First-principles data

r²SCAN gives AlB2-type MgB$_{2}$ (pressure: 5 GPa) an electronic DOS in a window of about ±0.2 eV centered on the Fermi energy of 0.214 states/eV per atom, an average band velocity magnitude at E$_{F}$ of 8.794 10⁵ m/s, a direction-averaged Drude plasma frequency of 7.199 eV, an in-plane Drude plasma frequency of 7.339 eV, a c-axis Drude plasma frequency of 6.911 eV and a product of resistivity and electron mean free path, averaged over directions of 9.108 10⁻¹⁶ Ω m². As measured, MgB2 (P6/mmm) has a plasma energy of 6.3 eV (roughly, along c, from the spectral weight below 1.7 eV, at room temperature, by ellipsometry and reflectivity, on a single crystal). As measured, MgB2 (P6/mmm) at ambient pressure has a plasma energy of 6.3 eV (in the basal plane, 295 K, ellipsometry and reflectivity). WC gives Cu$_{2}$Al$_{3}$ (space group #164) (+2% biaxial strain parallel to (0001), zero out-of-plane strain) an electronic DOS in a window of about ±0.2 eV centered on the Fermi energy of 0.281 states/eV per atom. PBEsol predicts that W$_{2}$CoNi (space group #47) has an electronic DOS in a window of about ±0.2 eV centered on the Fermi energy of 0.668 states/eV per atom, an average band velocity magnitude at E$_{F}$ of 3.950 10⁵ m/s, a G$_{VRH}$ of 133.1 GPa, a Young's modulus E in the Hill approximation of 347.3 GPa, a direction-averaged Drude plasma frequency of 5.649 eV and a product of resistivity and electron mean free path, averaged over directions of 8.977 10⁻¹⁶ Ω m². PBEsol predicts that GaAlNAs (space group P3m1) has an electronic DOS in a window of about ±0.2 eV centered on the Fermi energy of 0.149 states/eV per atom and an average band velocity magnitude at E$_{F}$ of 3.939 10⁵ m/s.